Calculated properties

compound & space group & theory & result & measured \\
\hline
monoclinic V$_3$KO$_7$ & C2/m & HSE06, on the structure from r2SCAN & ion-clamped dielectric constant 4.86 & - \\
zinc-blende GaP & - & HSEsol & ion-clamped dielectric constant 8.99; frequency of the softest optical mode at the Brillouin-zone center 371 cm^-1; ω$_{max}$(Γ) with LO–TO splitting 408 cm^-1 & electronic permittivity 9.11 \\
monoclinic Nb$_3$LaO$_9$ & C2/m & HSE06 hybrid DFT & ion-clamped dielectric constant 4.89; frequency of the softest optical mode at the Brillouin-zone center -67 cm^-1; ω$_{max}$(Γ) with LO–TO splitting 995 cm^-1 & - \\
orthorhombic Nb$_2$BaO$_6$ & Pmma & HSE06 hybrid DFT & ion-clamped dielectric constant 4.81; frequency of the softest optical mode at the Brillouin-zone center -234 cm^-1; ω$_{max}$(Γ) with LO–TO splitting 910 cm^-1 & - \\
tetragonal SnPb$_2$O$_4$ & P4$_2$/mbc & r2SCAN meta-GGA & ion-clamped dielectric constant 4.91 & - \\
orthorhombic Ga$_2$InN$_3$ & Cmc2$_1$ & r2SCAN meta-GGA & ion-clamped dielectric constant 6.13; frequency of the softest optical mode at the Brillouin-zone center 114 cm^-1; ω$_{max}$(Γ) with LO–TO splitting 704 cm^-1; mean wavenumber of the polar vibrational modes 445 cm^-1 & Ga2InN3 (alloy, P63mc): electronic permittivity 5.48 (film, NIR-UV spectroscopic ellipsometry) \\
hexagonal MoZnN$_2$ & P6$_3$mc & r2SCANh & ion-clamped dielectric constant 12.18; frequency of the softest optical mode at the Brillouin-zone center 55 cm^-1; ω$_{max}$(Γ) with LO–TO splitting 894 cm^-1 & - \\
K6Ti2O7 & P21/c & HSE06 hybrid DFT & ion-clamped dielectric constant 2.55; frequency of the softest optical mode at the Brillouin-zone center 9 cm^-1; ω$_{max}$(Γ) with LO–TO splitting 848 cm^-1 & - \\
high-temperature Ru$_2$Ge$_3$ & - & r2SCAN meta-GGA & ion-clamped dielectric constant 23.10; frequency of the softest optical mode at the Brillouin-zone center -17 cm^-1; ω$_{max}$(Γ) with LO–TO splitting 351 cm^-1 & - \\
Al$_2$ZnO$_4$ spinel & Fd$\bar{3}$m & HSE06 hybrid DFT & ion-clamped dielectric constant 3.14; frequency of the softest optical mode at the Brillouin-zone center 196 cm^-1; ω$_{max}$(Γ) with LO–TO splitting 837 cm^-1 & - \\
orthorhombic ZrSrO$_3$ & Pnma & HSE06 hybrid DFT & ion-clamped dielectric constant 4.01; frequency of the softest optical mode at the Brillouin-zone center 93 cm^-1; ω$_{max}$(Γ) with LO–TO splitting 798 cm^-1 & - \\
tetragonal CaGeTe$_2$ & P4/mmm & HSE06 hybrid DFT & ion-clamped dielectric constant 20.90; frequency of the softest optical mode at the Brillouin-zone center -124 cm^-1; ω$_{max}$(Γ) with LO–TO splitting 209 cm^-1 & - \\
tetragonal Sn$_2$TiO$_4$ & P4$_2$/mbc & r2SCAN meta-GGA & ion-clamped dielectric constant 6.48; frequency of the softest optical mode at the Brillouin-zone center 39 cm^-1; ω$_{max}$(Γ) with LO–TO splitting 653 cm^-1; mean wavenumber of the polar vibrational modes 60 cm^-1 & - \\
K2MnBr5 & I4mm & HSE06, on the structure from r2SCAN+rVV10 & ion-clamped dielectric constant 4.01 & - \\
orthorhombic TiSc$_2$O$_5$ & Amm2 & r2SCAN meta-GGA & ion-clamped dielectric constant 4.40; frequency of the softest optical mode at the Brillouin-zone center 118 cm^-1; ω$_{max}$(Γ) with LO–TO splitting 859 cm^-1; mean wavenumber of the polar vibrational modes 250 cm^-1 & - \\
trigonal CoBiTeO$_6$ & P$\bar{3}$1c & r2SCAN+U & ion-clamped dielectric constant 5.51; frequency of the softest optical mode at the Brillouin-zone center 78 cm^-1; ω$_{max}$(Γ) with LO–TO splitting 713 cm^-1; frequency of the softest polar mode 78 cm^-1; birefringence in the static limit 1.111 & - \\
FePO$_4$-II & - & HSE06, on the structure from r2SCAN+U & ion-clamped dielectric constant 3.73 & - \\
beta-AlGaO$_3$ & - & HSE06 hybrid DFT & ion-clamped dielectric constant 3.24; frequency of the softest optical mode at the Brillouin-zone center 122 cm^-1; ω$_{max}$(Γ) with LO–TO splitting 857 cm^-1 & - \\
monoclinic Cr$_2$Fe$_5$Li$_5$O$_{12}$ & C2 & HSE06, on the structure from r2SCAN+U & ion-clamped dielectric constant 5.25 & - \\
orthorhombic TiMnRa$_2$O$_5$ & Ima2 & PBEsol+U, on the structure from r2SCAN+U & ion-clamped dielectric constant 5.30 & - \\
cubic Al$_5$Sc$_3$O$_{12}$ & Ia$\bar{3}$d & r2SCAN meta-GGA & ion-clamped dielectric constant 3.70; frequency of the softest optical mode at the Brillouin-zone center 134 cm^-1; ω$_{max}$(Γ) with LO–TO splitting 926 cm^-1 & - \\
rhombohedral Cu$_3$TbS$_3$ & R$\bar{3}$ & r2SCAN meta-GGA & ion-clamped dielectric constant 8.94; frequency of the softest optical mode at the Brillouin-zone center 73 cm^-1; ω$_{max}$(Γ) with LO–TO splitting 332 cm^-1; mean wavenumber of the polar vibrational modes 163 cm^-1 & - \\
orthorhombic Cs$_3$TlS$_2$O$_8$ & Pmn2$_1$ & r2SCAN meta-GGA & ion-clamped dielectric constant 2.65; ω$_{max}$(Γ) with LO–TO splitting 1155 cm^-1 & - \\
monoclinic IrSrO$_4$ & C2/c & HSE06, on the structure from r2SCAN & ion-clamped dielectric constant 4.96 & - \\
orthorhombic TiMnMg$_2$O$_5$ & Ima2 & HSE06, on the structure from r2SCAN+U & ion-clamped dielectric constant 3.80 & - \\
orthorhombic Mg$_2$GeO$_4$ & Cmc2$_1$ & r2SCAN0 & ion-clamped dielectric constant 3.15; frequency of the softest optical mode at the Brillouin-zone center 73 cm^-1; ω$_{max}$(Γ) with LO–TO splitting 821 cm^-1 & - \\
orthorhombic Si$_2$Se & Cmcm & B3LYP & ion-clamped dielectric constant 4.58; frequency of the softest optical mode at the Brillouin-zone center 58 cm^-1; ω$_{max}$(Γ) with LO–TO splitting 523 cm^-1 & - \\
orthorhombic Ti$_3$Sr$_2$O$_8$ & Cmm2 & r2SCANh & ion-clamped dielectric constant 4.93; frequency of the softest optical mode at the Brillouin-zone center 74 cm^-1; ω$_{max}$(Γ) with LO–TO splitting 873 cm^-1 & - \\
AgCdAlTe3 & Cm & r2SCAN meta-GGA & ion-clamped dielectric constant 7.70; frequency of the softest optical mode at the Brillouin-zone center 30 cm^-1; frequency of the highest phonon mode 342 cm^-1 & - \\
α-Fe$_2$O$_3$ & - & HSE06, on the structure from r2SCAN+U & ion-clamped dielectric constant 6.10 & electronic permittivity 6.7 (α, along c, 298 K, infrared-active phonon modes) \\
monoclinic Ta$_2$Ba$_4$O$_9$ & C2/c & HSE06 hybrid DFT & ion-clamped dielectric constant 3.75; frequency of the softest optical mode at the Brillouin-zone center 26 cm^-1; ω$_{max}$(Γ) with LO–TO splitting 833 cm^-1 & - \\
thortveitite-type Cd$_2$As$_2$O$_7$ & C2/m & HSE06 hybrid DFT & ion-clamped dielectric constant 3.20; frequency of the softest optical mode at the Brillouin-zone center 16 cm^-1; ω$_{max}$(Γ) with LO–TO splitting 1020 cm^-1 & - \\